DFT results

Task: estimate the r²SCAN+rVV10 result for BaS2 (space group C2/c).
Answer: volume per atom 29 Å^3/atom
In experiments on it, the volume is 29.04 Å³/atom (diffraction).

Q: What does r2SCAN give for the (110) surface of Nb3Ni2Si (space group Fd-3m) (no spin)?
A: The specific surface energy is 2.6 J/m2.

Task: estimate the r2SCAN result for the (331) face of pyrochlore yttrium dititanate.
Answer: specific surface energy 1.3 J/m2

Q: What does r2SCAN give for the (010) face of Ca2Rh3Si5 (space group No. 72)?
A: The specific surface energy is 1.3 J/m2.

Q: What does PBEsol+DMFT at 600 K with plain 5f bands, paramagnetic give for Ba2NpMoO6 (space group I4/m) (double counting: following, kelvin: 600)?
A: The gap in the paramagnetic DMFT spectral function is 0.0 eV, the DMFT long-time local moment along one axis in the paramagnetic state, maximum over sites is 2.12 Bohr magnetons and the maximum DMFT instantaneous local moment √⟨m_z²⟩ is 2.51 Bohr magnetons.

Task: estimate the the study of adsorption in HSE06+D4 (starting from r²SCAN's structures) result for the (111) face of NiCu2Zn (space group No. 123).
Answer: ΔE_H* (HSE06+D4) -0.79 eV

Q: What does r2SCAN give for RhPt2 (space group No. 71)?
A: The D_calc is 18.29 g/cm³, the energy relative to the most stable decomposition products is -2 meV per atom, the cohesive energy is 5.63 eV/atom and the total DOS at the Fermi energy is 1.10 per eV per atom.

Task: estimate the r²SCAN+rVV10 result for Pb23TiSn8Te32 (space group No. 8) (remark: the magnetic order is undecided).
Answer: largest site-resolved magnetic moment 1.67 Bohr magnetons, μ0M 0.01 T and min(E_non-FM) − EFM 0.0 meV per magnetic atom